zinc-blende cadmium sulphide by PET-OMat-S (machine-learned potential) → formation enthalpy -0.65 eV per atom; vs expt.: formation enthalpy -147.6 kJ/mol (powder, 298 K, oxide melt drop solution calorimetry)
diamond cubic Si (Fd-3m) by PET-OMat-S (machine-learned potential) → total energy per atom referenced to the hexagonal diamond (lonsdaleite) phase -7.18 meV per atom
orthorhombic Ga4PAs3 (Pmm2, orthorhombic) by GFN1-xTB (tight binding) → Debye temperature (elastic) 290.2 K
B2 LaMg by DFT-PBEsol → formation enthalpy -0.10 eV per atom; vs expt.: formation enthalpy -24.3 kJ/mol, or -0.126 eV/atom (β-brass type, 292 K)
cubic MoCo2 (Fd-3m, cubic) by MACE-MPA-0 (machine-learned potential) → bulk elastic modulus 196 GPa
tetragonal Ga2Al2PAs3 (P-4m2, tetragonal), biaxially strained by -1% in the (001) plane by r²SCAN+D3(BJ)-ATM → mean clamped-ion dielectric constant 9.285, directionally averaged long-wavelength refractive index 3.047
MoMnB2 (I41md) by DFT-PBEsol → net magnetization 0.46 μB per atom
tetragonal LiLa3In4 (I4mm, tetragonal) by WC → theoretical band-gap energy 0.00 eV
fluorite CdF2 (Fm-3m), -2% biaxial strain in the (111) plane by DFT-PBE → cell parameter a 5.476 Å, D_calc 6.093 g/cm3, mean nearest-neighbour (NN) spacing 2.348 Å, shortest Cd–X distance (X in the first shell) 2.348 Å, maximum first-shell bond length around cadmium 2.439 Å, relative change in the (111) interplanar spacing 3.095 %; vs expt.: unstrained CdF2 (CaF2 type, Fm-3m): a = 5.41 Å; unstrained CdF2 (Fm-3m): density 6.3 g/cm³ (298 K)
tetragonal Li2CaI4 (P-42m, tetragonal) by DFT-PBE → volume per atom 41.6 Å^3/atom
tetragonal Y3Si6N11 (P4bm, tetragonal), under uniaxial strain of +1% in the [001] direction by DFT-PBE → m_e* 0.98 mₑ
low quartz (silica), biaxially strained by +2% in the (0001) plane by r²SCAN+D3(BJ)-ATM → strain energy per atom 2.888 meV per atom, half-trace of the in-plane stress tensor (compression negative) 1.752 GPa